At the SevenNet-l3i5 (machine-learned potential) level, AuTe2I (Pmma) (-1% biaxial strain in the (001) plane) shows a strain energy Es of 0.550 meV atom⁻¹ and a mean in-plane normal stress in the tension-positive convention of -0.266 GPa. At the r²SCAN+rVV10 level, LaLuO3 (P3m1) shows a cell volume per atom of 14.3 Å³ per atom. At the SCAN level, magnesium silicon diphosphide (R-3m) shows a calculated energy gap of 0.00 eV. Measurements on MgSiP2 (I-42d) find a band gap of 2.2 eV. According to GGA-PBEsol, KLaTi2O6 (Amm2) has a calculated energy gap of 1.86 eV. At the GGA-PBEsol level, Sr2TiRuO6 (P4/mmm) (remark: doubtful) shows a spin polarization near the Fermi level of 18.54 % and a max. atomic spin moment ms of 0.343 Bohr magnetons. According to GGA-PBE, ScSi2NbO8 (I-4m2) has a mh* (harmonic average over directions) of 2.562 m₀. According to AM05, K2TaBiO6 (Fm-3m) has an effective mass of electrons of 0.26 m₀. At the GGA-PBEsol level, Ba2ZrTiO6 (P4/mmm) (+1.2% equibiaxial strain in (001)) (remark: doubtful) shows a mh* (harmonic average over directions) of 1.225 m₀. According to LAK, Mo2As2O (R-3m) ([0001] axis strained uniaxially by +1.5%) has a DOS near EF (about ±0.2 eV) of 0.735 states/eV per atom, a strain energy Es of 2.182 meV atom⁻¹ and a uniaxial stress (+ tensile, − compressive) of 2.086 GPa. According to DFT-LDA, TaWP2Cl2 (P-6m2) (remark: doubtful: the k-mesh, or the interpolation on it, may be too coarse) has a DOS near EF (about ±0.2 eV) of 0.534 states/eV per atom. At the SCAN level, ZrSnSe4 (P2/m) shows a DOS near EF (about ±0.2 eV) of 0.191 states/eV per atom. At the TPSS level, TaMoB4 (P-6m2) (remark: doubtful: it includes the strain energy of another functional's geometry) shows an E_form of -0.56 eV atom⁻¹. According to PW91, zinc metasilicate (R32) (remark: doubtful: it includes the strain energy of another functional's geometry) has an E_form of -2.01 eV atom⁻¹. When ZnSiO3 (phase not stated) is measured, the formation enthalpy is -1260 kJ/mol (298 K). At the r²SCAN level, TiSi2NbC4 (P3m1) shows a DOS near EF (about ±0.2 eV) of 0.294 states/eV per atom. According to SevenNet-0+D3(BJ) (machine-learned potential), lithium indate (P41212) has a frequency of the lowest Γ-point optical mode (negative values denote imaginary frequencies) of 41.75 1/cm. At the GGA-PBEsol level, HfNbN2 (P-6m2) shows a DOS near EF (about ±0.2 eV) of 0.336 states/eV per atom and an average band velocity magnitude at EF of 4.708 10⁵ m/s. According to SevenNet-l3i5 (machine-learned potential), PtAg3 (Pm-3m) (+2.25% biaxial strain in (001), no Poisson relaxation) has a strain energy Es of 13.55 meV atom⁻¹ and a mean in-plane normal stress in the tension-positive convention of 5.282 GPa. At the vdW-DF-cx level, platinum disulphide (P-3m1) shows a Hill shear modulus of 43.27 GPa, an isotropic Young's modulus in the Voigt–Reuss–Hill (VRH) scheme of 103.4 GPa, an elastic constant C11 of 219.2 GPa, an elastic constant C12 of 65.65 GPa, an elastic constant C13 of 37.12 GPa and an elastic constant C33 of 30.45 GPa. According to AM05, TiNbCl6 (Fm-3m) (at a pressure of 1 GPa) has a cell volume per atom of 27.0 Å³ per atom. According to r²SCAN, Ti5NbN6 (P-3m1) (+2.25% uniaxial strain along [1-100], other dimensions held) has an average nearest-neighbour interatomic distance of 2.133 Å, a shortest Ti–neighbor distance in the first coordination shell of 2.115 Å and a d_max from Ti to its first coordination shell of 2.164 Å. According to HSE, Mn2PCl (Cm) has a max. atomic spin moment ms of 3.815 Bohr magnetons. According to GGA-PBEsol, tetragonal Ruddlesden-Popper Sr3Hf2O7 has a mh* (harmonic average over directions) of 1.349 m₀. According to r²SCAN+rVV10, Pd3In2PCl (R3m) (at a pressure of 7.5 GPa) has a DOS near EF (about ±0.2 eV) of 0.330 states/eV per atom. At the MS2 level, an ultrathin sheet of chromic chloride shows an electron affinity of 4.25 eV. According to GGA-PBEsol, Ba2ZrSnO6 (P4/mmm) (at the lattice parameters of Sr2ZrSnO6) has a bulk modulus K of 194 GPa. At the rev-vdW-DF2 level, Mo4S5Se3 (P3m1) (+2% biaxial strain in (0001), no Poisson relaxation) shows a strain energy Es of 10.69 meV atom⁻¹ and a mean in-plane normal stress in the tension-positive convention of 4.584 GPa. According to rev-vdW-DF2, zinc-blende ZnSe has a bulk modulus K of 59 GPa. Experimentally, ZnSe (F-43m) has a bulk modulus of 62 GPa (zincblende, ultrasonic). At the GGA-PBEsol level, GaAl4P5 (Cm) (+1% equibiaxial strain in (001)) shows a calculated energy gap of 1.35 eV. At the HSE level, gadolinium oxide bromide (P4/nmm) (-3% equibiaxial strain in (001)) shows a magnetic moment per atom of 2.33 μ_B/atom. According to GGA-PBEsol, YHfRu2 (P4/mmm) has a DOS near EF (about ±0.2 eV) of 0.419 states/eV per atom and an average band velocity magnitude at EF of 6.748 10⁵ m/s. According to PET-OMat-S (machine-learned potential), Na3CaYSe4 (P-43m) has an E_form of -1.29 eV atom⁻¹. According to GGA-PBE, KScTi2O6 (P4/mmm) has a frequency of the lowest Γ-point optical mode (negative values denote imaginary frequencies) of -263.3 1/cm and a relative permittivity εr (electronic contribution, averaged over directions) of 7.027.